Computed values

Within DFT-PBEsol, Fe7PtMnNi5 [No. 99] (remark: doubtful) is found to have an enthalpy of formation of -0.03 eV per atom.

Pb2TaSnO6 [No. 123] was studied in DFT-PBE, where its atomic volume equals 14.2 Å^3/atom.

LiGdOS [No. 129] (-0.5% biaxial strain parallel to (001)) was studied in DFT-PBE, where its perpendicular strain ε_⊥ along the (001) normal equals 0.358 %.

2H-tungsten diselenide [No. 194] (-2.25% biaxial strain in (0001), no Poisson relaxation) was studied in rev-vdW-DF2 (remark: without LO-TO splitting), where its top zone-centre optical mode equals 307 cm-1. As measured, unstrained WSe2 (P63/mmc) has a highest zone-centre phonon of 310 cm⁻¹ (resonant Raman scattering).

ZrSnHf2Si2O12 [No. 5] (ε_[010] = -3%, uniaxial) was studied in PET-OMAD-S (machine-learned potential), where its atomic volume equals 20.1 Å^3/atom.

Within DFT (LDA), KAuSeO6 [No. 149] (pressurized to 12 GPa) is found to have a computed E_g^dir of 1.568 eV.

Within MACE-MPA-0+D3(BJ) (machine-learned potential), Mo4SeS7 [Cm] is found to have a K_0 of 82 GPa.

Janus SnSSe [P3m1] (at 2 GPa) was studied in DFT-HSE06, where its computed E_g^dir equals 1.755 eV.

Within DFT-PBE, rock salt manganese(II) sulfide (remark: not the ground state) is found to have a K_0 of 58 GPa. In the lab, it shows a bulk modulus of 81 GPa (298 K, isothermal).

SrLaFeO4 [No. 63] was studied in DFT-PBE (remark: doubtful), where its largest local spin magnetic moment μ_spin equals 2.985 Bohr magnetons. When SrLaFeO4 (K2NiF4 type, I4/mmm) is measured, the ordered moment is 4.96 μB (single crystal, for Fe).

Within rev-vdW-DF2, ordered Na0.5Li0.5NbO3 [No. 146] (+3.6% biaxial strain in (0001), no Poisson relaxation) (remark: doubtful) is found to have a directionally averaged hole effective mass (harmonic mean) of 2.749 m_0.

CoNi5O6 [No. 164] was studied in rigid-ion Morse (force field), where its K_0 equals 187 GPa.